compound; symmetry; functional; remark; result; observed
C15 LaRu₂; -; DFT (r2SCAN); the magnetic order is undecided; "largest atomic moment 0.18 μB; magnetisation 0.06 T; size of the spin polarisation at Fermi level 43 %; lead of parallel spins over the best other order 2 meV per magnetic atom"; -
Ba2MnTeO6; Fm-3m; r2SCAN+U; -; "largest atomic moment 4.22 μB; magnetisation 0.00 T; lead of parallel spins over the best other order -31 meV per magnetic atom"; ordered moment 4.34 μB (for Mn, 2.1 K, neutron powder diffraction)